Calculated properties

PBE gives Zr3Hf3N8 (Imm2) a lowest ω_opt(Γ) (< 0 if imaginary) of 63.44 1/cm.

Experimentally, NaMo6Se8 (R-3) at ambient pressure has a volume of 20.66 Å³/atom (300 K, diffraction). r2SCAN+rVV10 predicts that Chevrel-phase NaMo6Se8 (under an applied pressure of 8 GPa) has a cell volume per atom of 18.7 Å³/atom.

r2SCAN+rVV10 gives Hf2TiSe4Te2 (P3m1) a density of states N(E) averaged over approximately E_F ± 0.2 eV of 0.263 states/eV per atom.

r2SCAN gives HfTaC2 (P4/mmm) (under an applied pressure of 20 GPa) a cell volume per atom of 11.0 Å³/atom.

When Ba2BiSbO6 (R-3) is measured, the volume is 15.66 Å³/atom (diffraction). vdW-DF-C09 predicts that rhombohedral double perovskite Ba2BiSbO6 has a cell volume per atom of 15.9 Å³/atom.

rVV10 gives WMoO6 (Pm) (under uniaxial strain of +2.4% in the [010] direction, other dimensions fixed) a strain energy of 6.421 meV/atom and a tension-positive uniaxial stress of 6.590 GPa.

PBE predicts that LaAgCu (P-6m2) (+0.75% shear deformation between [1-100] and [11-20]) has a mean nearest-neighbour distance of 2.846 angstrom, a shortest Ag–neighbor distance in the first coordination shell of 2.642 angstrom and a longest Ag bond length in the first coordination shell of 2.647 angstrom.

HSE06@PBE predicts that Te8S (C2) has a theoretical smallest valence-to-conduction band gap at the same k-point of 0.529 eV.